MACE-MPA-0 (machine-learned potential) gives Ba₄Cu₂O₄IClBr₂ (Amm2) a V/N of 24.5 A^3/atom.

GGA-PBEsol predicts that MgNi3PdAg4 (Imm2) has a V/N of 14.3 A^3/atom.

GGA-PBEsol gives CaAuInGa (Cmc2₁) a V/N of 21.2 A^3/atom.

B3LYP+SOC gives zinc-blende AlP (F4̄3m) a V/N of 21.0 A^3/atom.

r²SCAN predicts that GaBiO₄ (Cmmm) has a V/N of 11.8 A^3/atom.

Experiment gives Al2O3 (R-3c) a volume of 8.48 Å³/atom (diffraction). SevenNet-0 (machine-learned potential) gives Al₂O₃ (P6₃/mmc) a V/N of 9.3 A^3/atom.

r²SCAN predicts that Cu₄ZnCdSn₂S₈ (C2) has a V/N of 20.5 A^3/atom.

r²SCAN predicts that Hf2PdGe2 (P4/mbm) has a V/N of 17.4 A^3/atom.